Calculated properties

- TaNbSe (P4/nmm, no. 129): optB86b-vdW volume 18.7 Å³/atom
- LiZrNSe (Pmmn, no. 59): r²SCAN+rVV10 volume 17.1 Å³/atom
- Ac4In3 (I-43d): PBE volume 38.0 Å³/atom
- Li2IrC (P6/mmm, no. 191): r²SCAN+rVV10 volume 12.2 Å³/atom
- Li2PoCl6 (P-31m, no. 162): r2SCAN volume 23.2 Å³/atom
- Cs2SnH2F4 (C2/m, no. 12): r²SCAN+rVV10 volume 18.4 Å³/atom
- CuVO3 (R3c, no. 161): r2SCAN volume 9.9 Å³/atom
- Cd2AlSbSe2 (Pmn21): HSE06 volume 29.0 Å³/atom
- AuGa2Al3 (Cmcm, no. 63): PBEsol volume 17.8 Å³/atom
- LuAgSe2 (P212121, no. 19): r²SCAN+rVV10 volume 23.6 Å³/atom
- Zn2TiO4 (Cc): r2SCAN volume 10.8 Å³/atom; vs lab value: Zn2TiO4 (P4322): volume 10.81 Å³/atom (diffraction)
- beta-CuN3: r2SCAN volume 12.2 Å³/atom
- TlSbS2 (Pm, no. 6): rev-vdW-DF2 volume 27.2 Å³/atom; vs lab value: TlSbS2 (P-1): volume 26.66 Å³/atom (diffraction)
- V2OsBe3 (P63/mmc, no. 194): r2SCAN volume 11.1 Å³/atom
- BiPO4 (I41/a, no. 88): r²SCAN+rVV10 volume 11.6 Å³/atom; vs lab value: BiPO4 (P21/m): volume 13.44 Å³/atom (diffraction)
- sulvanite Cu3NbS4 (P-43m, no. 215): r2SCAN volume 20.6 Å³/atom; vs lab value: volume 20.80 Å³/atom (294 K, diffraction)
- Ba2SrNbO5(OH) (P21): r2SCAN volume 15.3 Å³/atom
- NaBeBN2 (Fmmm, no. 69): r2SCAN volume 10.1 Å³/atom
- ScNi2Si2 (I4/mmm, no. 139): r2SCAN volume 13.7 Å³/atom
- ThCrB4 (Pbam, no. 55): r2SCAN volume 10.8 Å³/atom; vs lab value: volume 10.76 Å³/atom (diffraction)
- Li2Mg2HfTeSe4 (C2/m): r2SCAN volume 21.8 Å³/atom
- InI (Fm-3m, no. 225): optB86b-vdW volume 41.1 Å³/atom; vs lab value: InI (Cmcm): volume 37.20 Å³/atom (diffraction)
- CaGa2Br5Cl (P212121, no. 19): r2SCAN volume 31.4 Å³/atom
- LiCaLaCl6 (P3, no. 143): r²SCAN+rVV10 volume 22.4 Å³/atom